Computed values

[DFT (r2SCAN)] LiBiTeO6 [Imma], +1.5% biaxial strain in the (001) plane: volume = 16 Å³/atom
[DFT-PBE] In2SbP [P-4m2]: density = 5.085 g/cm³, mean distance to the nearest neighbour = 2.684 Å, lattice constant a = 4.449 Å, lattice constant c = 6.309 Å, mean distance from the Sb site to its 4 nearest neighbours = 2.821 Å
[PBE+D3(BJ)] zirconium trichloride [No. 193], (11-20) biaxial strain, ε = -2%: strain normal to the (11-20) plane = 1.007 %
[PBEsol+D3] Al6N5Sb [No. 8]: density of states within about 0.4 eV of the Fermi level = 0.117 states/eV per atom
[MACE-MPA-0+D3(BJ) (machine-learned potential)] half-Heusler TiNiGe [F-43m]: lowest optical phonon at the zone centre (negative if imaginary) = 234.6 cm⁻¹
[PBE+U] hexagonal ScMnO3: largest spin moment on one atom = 3.810 μB; vs lab value: ordered moment = 4 μB (hexagonal YMnO3 type, for Mn, approximate, neutron diffraction)
[DFT-PBEsol] ordered Cd0.8Zn0.2O [No. 166], +1.6% biaxial strain parallel to (0001), zero out-of-plane strain (remark: doubtful): density of states within about 0.2 eV of the Fermi level = 0.036 states/eV per atom
[DFT (r2SCAN)] CoPt2Ni [No. 8] (remark: doubtful: it includes the strain energy of another functional's geometry): formation energy = -0.1 eV/atom
[HSE06@PBE] MgZn2HgSe4 [No. 25]: calculated smallest direct gap = 1.529 eV
[DFT-PBEsol] AgNa7O4 [No. 166] (remark: without LO-TO splitting): highest zone-center phonon frequency = 507 cm-1
[DFT-PBEsol] molybdenum ditelluride, free-standing 2D crystal, +1.2% uniaxial strain along the shortest lattice vector: calculated band gap = 1.2 eV
[rev-vdW-DF2] InGaSbCl [No. 156], at 1 GPa: density of states within about 0.2 eV of the Fermi level = 0.310 states/eV per atom
[PET-MAD-S 1.6 (machine-learned potential)] InBPSb [No. 25]: volume = 21 Å³/atom
[DFT-PBEsol] cubic perovskite RbMnF3 [Pm-3m]: largest spin moment on one atom = 4.325 μB
[DFT-PBE] HfMo5N6 [No. 187]: density of states within about 0.4 eV of the Fermi level = 0.653 states/eV per atom
[DFT (r2SCAN)] Ba2TiPbO6 [No. 123] (remark: doubtful: so small a gap may close between the k-points): calculated band gap = 0.0 eV
[MACE-MPA-0 (machine-learned potential)] Ga2AlPAs2 [P3m1], -1.5% biaxial strain in the (11-20) plane: energy relative to the unstrained cell = 4.835 meV/atom, mean in-plane stress, positive in tension = -2.312 GPa
[DFT-PBE] SmAgGa3 [No. 119]: net magnetic moment = 1.2 μB/atom
[DFT (r2SCAN)] NaLaZr2O6 [No. 8] (remark: doubtful: it includes the strain energy of another functional's geometry): formation energy = -3.5 eV/atom
[r2SCAN+D4] NaGaO2 [P3m1]: volume = 13 Å³/atom; vs lab value: NaGaO2 (Pna21): volume = 13.12 Å³/atom (diffraction)
[DFT-PBE] TiNb2MoCo8 [No. 115], (100) biaxial strain, ε = +2%: lattice constant c = 6.811 Å, density = 8.719 g/cm³, mean distance to the nearest neighbour = 2.481 Å, shortest distance from Nb to its first shell of neighbours = 2.731 Å, longest distance from Nb to its first shell of neighbours = 2.976 Å, strain normal to the (100) plane = -1.525 %
[PET-OMat-S (machine-learned potential)] TiTa5C6 [No. 164]: lowest optical phonon at the zone centre (negative if imaginary) = 70.24 cm⁻¹
[DFT-PBE] MnPd2Ni [No. 25], shear strain of +5.4% between the [100] and [010] directions: net magnetic moment = 1.1 μB/atom
[DFT-PBE] LuLa4Sc3Si4 [No. 12], uniaxially strained by +0.5% along [001]: density of states within about 0.4 eV of the Fermi level = 1.061 states/eV per atom
[rev-vdW-DF2] gallium antimonide [No. 129]: volume = 24 Å³/atom
[rev-vdW-DF2] In4ISe2S [No. 8], at 1 GPa: lattice constant a = 11.21 Å, lattice constant b = 7.072 Å, lattice constant c = 8.014 Å, density = 5.705 g/cm³, mean distance to the nearest neighbour = 2.820 Å, shortest distance from Se to its first shell of neighbours = 2.672 Å
[DFT-PBE] Sr6N2BiAs [Fm-3m], on the lattice of Sr6N2BiSb: Poisson's ratio (Hill average) = 0.161, longitudinal speed of sound in a polycrystal = 4.269 km/s, transverse speed of sound in a polycrystal = 2.714 km/s, elastic Debye temperature = 290.1 K
[revPBE] CeAg2P2 [No. 129] (remark: doubtful): density of states within about 0.2 eV of the Fermi level = 1.657 states/eV per atom, spin polarisation near the Fermi level = 83.05 %
[DFT-PBE] Ta2NbCo8Al [No. 156]: largest spin moment on one atom = 0.630 μB
[hybrid DFT (HSE06)] tetragonal perovskite potassium chromium trifluoride: calculated band gap = 1.0 eV
[DFT-PBEsol] YScAl2N4 [Pmm2]: calculated smallest direct gap = 0.842 eV
[BLYP] Fe2CoPd5 [No. 123], (100) biaxial strain, ε = -0.75%: density of states within about 0.2 eV of the Fermi level = 0.681 states/eV per atom, spin polarisation near the Fermi level = -60.55 %, largest spin moment on one atom = 3.144 μB